W2VCo2Si4 (P3m1) by hybrid DFT (HSE06) => calculated band gap E_g 0.00 eV
orthorhombic ordered PbZnS₁.₅Te₀.₅ (Amm2, no. 38), at p = 1 GPa by SCAN0 => calculated band gap E_g 1.60 eV
orthorhombic ordered Cd₀.₆Zn₀.₄Se (Imm2, no. 44) by hybrid DFT (HSE06) => calculated band gap E_g 1.78 eV; vs measured: Cd0.6Zn0.4Se (alloy, hexagonal wurtzite, P63mc): band gap 2.2 eV (film, 300 K, optical transmission)
orpiment (As₂S₃) by r²SCAN+D3(BJ) => calculated band gap E_g 2.12 eV; vs measured: band gap 2.5 eV (monoclinic)
ordered Hf₀.₈Zr₀.₂Se₂, atomically thin sheet, biaxial strain ε_∥ = +1.5% by hybrid DFT (HSE06) => calculated band gap E_g 1.56 eV
trigonal ordered In₀.₁₂₅Ga₀.₈₇₅Te₀.₃₇₅Se₀.₆₂₅ (P3m1, no. 156), -1.5% isotropic strain within the (0001) plane by rev-vdW-DF2 (remark: doubtful: the gap is so narrow that the bands may be crossed or inverted) => calculated band gap E_g 0.06 eV
tetragonal RhCs₃O₄ (I4/mmm, no. 139) by PBEsol+DMFT => calculated band gap E_g 0.00 eV
BaMn2PSb (I4mm), on the lattice of BaMn2PAs by DFT (r2SCAN) => calculated band gap E_g 0.00 eV
tetragonal UCs₂O₄ (I4/mmm, no. 139), +2.25% biaxial (001) strain at constant perpendicular cell length by TASK => calculated band gap E_g 2.24 eV
tetragonal AlCsF₄ (P4/mmm, no. 123) by HSE06@PBE => calculated band gap E_g 9.45 eV
rhombohedral NbBi₂LiO₆ (R3, no. 146), ordered R3 structure with 71% unlike-atom pairs by hybrid DFT (HSE06) (remark: doubtful: a label or description may not fit the structure that was computed) => calculated band gap E_g 4.15 eV
triclinic WSeTe (P-1, no. 2), chemically ordered, P-1 by r²SCAN+D3(BJ) => calculated band gap E_g 0.00 eV
Cs2YbBrCl3 (Cmcm) by hybrid DFT (HSE06) (remark: doubtful: two programs disagree under PBEsol; 4f levels left out) => calculated band gap E_g 5.92 eV
orthorhombic B₄BiAsSb₂ (Amm2, no. 38), +1.6% isotropic strain within the (001) plane by hybrid DFT (HSE06) => calculated band gap E_g 0.87 eV
C6H4ClN3 (P-1), at 0.5 GPa by HSE06+D3(BJ) => calculated band gap E_g 3.70 eV
cubic Ga₇Ti (Fm-3m, no. 225) by HSEsol => calculated band gap E_g 0.00 eV
Si2CN4 (Aea2), -1.5% biaxial strain in the (010) plane by DD-r²SCANH => calculated band gap E_g 7.29 eV
orthorhombic WAs (Cmcm, no. 63), +3% isotropic strain within the (001) plane by DFT (r2SCAN) => calculated band gap E_g 0.00 eV
hexagonal Pd₆TiY₂ (P6/mmm, no. 191) by hybrid DFT (HSE06) => calculated band gap E_g 0.00 eV
CuAu-I-type MnPt, +1% isotropic strain within the (100) plane by hybrid DFT (HSE06) => calculated band gap E_g 0.00 eV; vs measured: unstrained MnPt (P4/mmm): band gap 0 eV (metallic, no gap)
cubic CoRu₇ (Fm-3m, no. 225) by HISS => calculated band gap E_g 0.00 eV
tetragonal CoNiCaC₂ (I-4m2, no. 119) by HISS => calculated band gap E_g 0.00 eV
orthorhombic ordered LaCuAl₀.₅Ga₂.₅ (Amm2, no. 38) by HISS+SOC => calculated band gap E_g 0.00 eV
triclinic C₄H₆O₂S₂ (P-1, no. 2) by DD-r²SCANH => calculated band gap E_g 5.59 eV
triclinic Ta₂In₄O₁₁ (P-1, no. 2), fixed Bi₄Ta₂O₁₁ cell by DFT (r2SCAN) => calculated band gap E_g 1.88 eV
NiAgPd2In2 (P3m1), +1% biaxial strain in the (11-20) plane by DFT (PBEsol) => calculated band gap E_g 0.00 eV
Sr3CaAg8 (C2), at 1 GPa by BEEF-vdW => calculated band gap E_g 0.00 eV
rhombohedral AlLuB₂O₆ (R-3, no. 148) by DFT (PBEsol) => calculated band gap E_g 5.71 eV
SnNi3S4 (P-43m) by HSEsol => calculated band gap E_g 0.00 eV
trigonal Sn₂InCo₉ (P-3m1, no. 164) by hybrid DFT (HSE06) => calculated band gap E_g 0.00 eV
rhombohedral VSe₂ (R3m, no. 160), at p = 0.5 GPa by MS-B86bl (remark: doubtful: the gap is so narrow that the bands may be crossed or inverted) => calculated band gap E_g 0.12 eV
orthorhombic W₃Hf₂Ta₃ (Immm, no. 71), fixed Ta₃Nb₂W₃ cell by HISS => calculated band gap E_g 0.00 eV